When Sb (Pm-3m) is measured, the volume is 31.55 Å³/atom (diffraction). GGA-PBE gives simple cubic antimony a cell volume per atom of 30.6 A^3/atom.
GGA-PBEsol gives tetragonal ordered Hf0.25Zr0.75O2 [P-4m2] ((001) biaxial strain, ε = +1.5%) a cell volume per atom of 11.3 A^3/atom.
SevenNet-l3i5+D3(BJ) (machine-learned potential) gives monoclinic AlGaSc2S6 [Cm] a cell volume per atom of 19.8 A^3/atom.
rev-vdW-DF2 gives rhombohedral TaAuLiCl6 [R3] a cell volume per atom of 23.0 A^3/atom.